Calculated properties

Q: What does PBEsol give for La2Ag4ZnIn3 [Amm2, #38]?
A: The mean atomic volume is 22.9 A^3/atom.

Task: estimate the SG4 result for In2GaAsSb2 [P3m1, #156] ((0001) plane strained biaxially by -0.75%).
Answer: mean atomic volume 30.0 A^3/atom

Task: estimate the HSE06 result for AgZn2Ga [R3m, #160].
Answer: min. optical phonon freq. at Γ (imag. as negative) 58.94 1/cm

Task: estimate the rigid-ion Morse (force field) result for TiSiO4 [I-4m2].
Answer: mean atomic volume 10.2 A^3/atom

Task: estimate the PET-OMAD-S (machine-learned potential) result for CdZn3S2Se2 [Amm2, #38].
Answer: min. optical phonon freq. at Γ (imag. as negative) 41.15 1/cm, mean κ_lat (T = 300 K) 7.661 W/mK and isotopically pure lattice thermal conductivity κ_pure at 300 K, averaged over x, y and z 7.939 W/mK

Task: estimate the r²SCAN+D4 result for Rb2Ca2SbBi [P4mm] (+3% uniaxial strain along [100]).
Answer: strain energy per atom 3.823 meV/atom and axial stress under uniaxial loading (tensile positive) 0.980 GPa

Task: estimate the PBEsol result for Ba3Cd3SbAs2H3 [R3] (remark: doubtful).
Answer: static dielectric constant κ 19.2

Task: estimate the r2SCAN result for ScNi5Al4 [P4/mmm, #123].
Answer: electron-phonon resistivity at 300 K 9.9 μΩ cm

Q: What does PET-OMat-S (machine-learned potential) give for PdNiGe [P4/nmm] (+1.5% uniaxial strain along [110], other dimensions held) (remark: without LO-TO splitting)?
A: The top zone-centre optical mode is 280 1/cm.

Task: estimate the HSE06 result for Ir2B [P6_3/mmc, #194].
Answer: mean atomic volume 11.7 A^3/atom

Task: estimate the rVV10 result for Zr3SSe5 [P3m1, #156].
Answer: mean atomic volume 25.6 A^3/atom

Q: What does LDA give for BaHfIrAl [F-43m] (remark: doubtful: the gap is so narrow that the bands may be crossed or inverted)?
A: The calculated E_g (direct) is 0.696 eV.

Q: What does HSE06 give for rutile GeO2 (+3% shear deformation between [001] and [110])?
A: The min. optical phonon freq. at Γ (imag. as negative) is 172.8 1/cm.

When unstrained SiC (3C, F-43m) is measured, the smallest direct gap is 6.0 eV (298 K).
Task: estimate the LDA result for 27R-SiC (uniaxially strained by -2% along [0001]).
Answer: calculated E_g (direct) 3.117 eV

Q: What does LAK give for Mg2AgInSe4 [I-42m, #121]?
A: The E_f is -1.02 eV/atom.

Q: What does HSE06 give for LuP2O4Cl [P4/mmm, #123]?
A: The E_f is -1.58 eV/atom.

Q: What does PBEsol give for ScAgSeTe [R-3m, #166] (pressurized to 1 GPa)?
A: The calculated E_g (direct) is 1.192 eV.

Task: estimate the PBEsol result for Ba2RuGaO6 [Fm-3m, #225] (remark: not the ground state).
Answer: polycrystalline Poisson's ratio ν (Hill average) 0.272, longitudinal sound velocity v_l (polycrystalline) 6.298 km s⁻¹, transverse wave speed c_T in a polycrystalline solid 3.522 km s⁻¹ and Debye characteristic temperature from elastic data 502.8 K

Q: What does evGW0@r²SCAN give for Ti3S4Se2 [P3m1, #156] (in the unit cell of Hf3S4Se2)?
A: The calculated E_gap is 1.21 eV.

Task: estimate the PBEsol result for BaSr2SnO [P4/mmm, #123].
Answer: bulk modulus K 46 GPa

Q: What does r²SCAN+D3(BJ) give for Sr2AuO2I [R-3m, #166]?
A: The CBM effective mass is 0.60 m_e.

Task: estimate the r2SCAN result for Pb3SnS2Se2 [R-3m, #166] (remark: doubtful).
Answer: directionally averaged hole effective mass (harmonic mean) 0.109 m_e

Task: estimate the vdW-DF2 result for HfMn3CuZn [R3m, #160].
Answer: mean atomic volume 14.1 A^3/atom

Q: What does rMS-RPBEl give for Pd2NiIn4 [R-3m, #166] (remark: doubtful: it includes the strain energy of another functional's geometry)?
A: The E_f is -0.25 eV/atom.

Task: estimate the HSE06 result for HgMg3TeSe3 [R3m, #160].
Answer: calculated E_gap 1.96 eV

Q: What does r2SCAN give for NiCu2Sn2 [P-6m2]?
A: The mean atomic volume is 16.2 A^3/atom.

Task: estimate the PBEsol result for Sr3ZrAl2O9 [P-3m1, #164].
Answer: mean atomic volume 11.9 A^3/atom

Q: What does r2SCAN give for Mg6HfO8 [Fm-3m, #225] (remark: doubtful)?
A: The directionally averaged hole effective mass (harmonic mean) is 1.950 m_e.

Measurements on BaZr0.5Sn0.5O3 (alloy, Pm-3m) find a band gap of 4.2 eV (UV-vis diffuse reflectance at room temperature).
Task: estimate the HSE06 result for Ba2ZrSnO6 [Fm-3m, #225].
Answer: calculated E_gap 5.83 eV

Q: What does LDA give for LiAgPb2I6 [R3] (at 8 GPa)?
A: The mean atomic volume is 28.3 A^3/atom.

Task: estimate the PBEsol result for La2LuAlO6 [P21/c] (on the lattice of La2LuScO6).
Answer: static dielectric constant κ 36.9

Q: What does MACE-MPA-0 (machine-learned potential) give for Cu2CdSnSSe3 [Cm, #8] (uniaxially strained by +3% along [010]) (remark: without LO-TO splitting)?
A: The top zone-centre optical mode is 283 1/cm.